Calculations on Al3As2N (I-4m2) with GGA-PBEsol yield an elastic modulus C33 of 111.0 GPa, an elastic modulus C44 of 53.33 GPa, a VRH Poisson's ratio of 0.289, an empirically estimated Vickers hardness of 7.069 GPa, a longitudinal sound velocity v_l (polycrystalline) of 6.416 km s⁻¹ and a polycrystalline transverse sound velocity of 3.497 km s⁻¹.

Calculations on InGa3Te4 (P3m1) (+2% uniaxial strain along [1-100], other dimensions held) with PBE+D3(BJ) yield a strain-induced change in total energy of 2.300 meV per atom and a uniaxial stress (+ tensile, − compressive) of 1.258 GPa.

With rSCAN, we obtain for GeO8Zr3 (Pmm2) (remark: doubtful: it includes the strain energy of another functional's geometry) a formation energy of -3.2 eV per atom.

With rSCAN, we obtain for CsCl-type AlIr an avg. Fermi velocity v_F of 5.026 10⁵ m/s.

Calculations on a nanosheet of FeMnTe2 (uniaxial strain ε_yy = -1%, y in-plane and ⊥ shortest lattice vector) with GGA-PBE yield a WF of 4.3 eV.

With MACE-MPA-0 (machine-learned potential), we obtain for Co5Rh2Ru2Ta3 (Pmm2) (biaxially strained by +1.5% in the (001) plane) a mean atomic volume of 14 A^3/atom.

Calculations on B2 AgMg (Pm-3m) (biaxially strained by -1.5% in the (111) plane) with GGA-PBE yield a density of states within about 0.2 eV of the Fermi energy of 0.282 states/eV per atom and an avg. Fermi velocity v_F of 12.90 10⁵ m/s.

With DFT-LDA, we obtain for Al2AsP (P-4m2) a harmonic mean of the directional hole effective masses of 0.284 m0.

Calculations on C5GeSi4 (R3m) with GGA-PBE yield a mean atomic volume of 11 A^3/atom.

With PBE+U, we obtain for Eu3MoC7 (Cmcm) a mean atomic volume of 15 A^3/atom.

With PBEsol+U, we obtain for CaHfO6PbTi (P-421m) (remark: doubtful) a conduction-band effective mass of 0.86 m0.

With r²SCAN, we obtain for N4NbTa2V (P3m1) (pressurized to 1.5 GPa) a volumetric strain of -0.610 %.

Calculations on Hf2MoN3 (Immm) (at 12 GPa) with revPBE yield a density of states within about 0.2 eV of the Fermi energy of 0.369 states/eV per atom.

With r²SCAN, we obtain for In3PAs2 (Imm2) (remark: doubtful: it includes the strain energy of another functional's geometry) a formation energy of -0.4 eV per atom.

Experiment gives InP (zinc blende (B3), F-43m) a highest zone-centre phonon of 306.9 cm⁻¹ (confocal micro-Raman). With AM05, we obtain for WZ indium phosphide (remark: without LO-TO splitting) a highest optical phonon frequency at Γ of 325 cm-1.

With WC, we obtain for Mn2CoPt (P4/mmm) (on the lattice of Mn2CoNi) a density of states within about 0.2 eV of the Fermi energy of 0.710 states/eV per atom, an avg. Fermi velocity v_F of 3.236 10⁵ m/s, a near-E_F spin polarization of 37.97 % and a max. atomic spin moment m_s of 3.188 μB.